DFT results

| Formula | Space group | System | Functional | Remark | Result | observed |
|---|---|---|---|---|---|---|
| AlBiMg14 | P-6m2 | (10-11) facet | r2SCAN | - | specific surface energy 0.64 J m-2 | - |
| Au2Nb3 | I4/mmm | - | r2SCAN | - | bulk modulus 187 GPa | - |
| KAs4O6(N3) | P6/mmm | - | r2SCAN | - | shear modulus 15 GPa; Young's modulus 41 GPa | - |
| Ag4Cd2Gd3 | I4/mmm | - | r2SCAN | - | formation energy from the elements -0.24 eV atom⁻¹ | - |
| bridgmanite (MgO3Si) | - | - | r2SCAN+U | - | net magnetization 0.00 Bohr magnetons per atom | - |
| Hf2Fe3Si | P63/mmc | (11-23) surface | r2SCAN+rVV10 | - | specific surface energy 2.96 J m-2 | - |
| α-AlC2Ti3 | - | - | the RPA on formation and cohesion (on r2SCAN's orbitals) | from hcp Ti | RPA formation energy -0.82 eV atom⁻¹ | - |
| ordered Mn5Ge1.5Si1.5 | P-62m | - | r2SCAN | - | shear modulus 76 GPa; Young's modulus 192 GPa | - |
| NPSr3 | Pm-3m | (211) facet | r2SCAN | perhaps lowered by a distortion | specific surface energy 0.71 J m-2 | - |
| Rb2Sb2Te5 | P-1 | - | G0W0 from r2SCAN | - | computed smallest vertical QP gap minus fundamental QP gap (G₀W₀ without e–h interaction) 0.26 eV | - |
| cubic double perovskite Ba2MgO6W | - | - | HSE06 | - | computed smallest direct gap 4.39 eV; computed fundamental gap including spin–orbit effects 4.32 eV | - |
| LaNiO4 | P-1 | - | r2SCAN+U | - | crystal density 5.62 g/cc; energy relative to competing phases 169 meV atom⁻¹ | - |
| GeMgO3 ilmenite | - | - | r2SCAN | - | computed smallest direct gap 5.00 eV | GeMgO3 (Pbca): optical gap = 5.68 eV (polycrystal, 295 K, diffuse reflectance) |
| Co5Fe4 | I4/mmm | - | r2SCAN | - | net magnetization 2.30 Bohr magnetons per atom | - |
| Cr6O11 | P-1 | - | HSE06 | - | formation energy from the elements -2.00 eV atom⁻¹ | - |
| Cr2MnO8 | P-3 | - | derived from the RPA on the spins' coupling (on r2SCAN+U's orbitals) | too small to rank the orders | E_FM − E_AFM for the lowest antiparallel configuration (RPA) 0.3 meV per magnetic atom | - |
| LiGaH4 | Cmcm | - | HSE06 | - | computed band gap E_g 5.68 eV | - |
| Li5S8Ti3 | R-3m | - | r2SCAN | - | shear modulus 41.4 GPa; Young's modulus 101 GPa | - |
| ordered Mg0.5Cd0.5S | P-4m2 | - | HSE06 | - | computed band gap E_g 3.19 eV | - |
| kaolinite Al2H4O9Si2 | - | - | r2SCAN+rVV10 | - | lowest zone-centre optical mode frequency 126 cm^-1; wavenumber of the highest vibrational mode at the Brillouin zone center with TO–LO splitting 3838 cm^-1 | - |
| YVFe11 | Imm2 | - | r2SCAN+DMFT at 600 K with a fixed double counting, paramagnetic | - | gap in the paramagnetic DMFT spectral function 0.0 eV; maximum instantaneous local moment along a single axis (DMFT) 2.33 Bohr magnetons; largest PM-state long-lived site magnetic moment along one axis calculated with DMFT 1.63 Bohr magnetons | - |
| InIrO4 | P2/c | - | r2SCAN | - | mean atomic volume 11.8 Å³ per atom | - |
| ScHf5N6 | C2/m | (131) surface | r2SCAN | - | specific surface energy 1.67 J m-2 | - |
| antifluorite Ag2Te | - | - | r2SCAN | - | shear modulus 2 GPa; Young's modulus 6 GPa | - |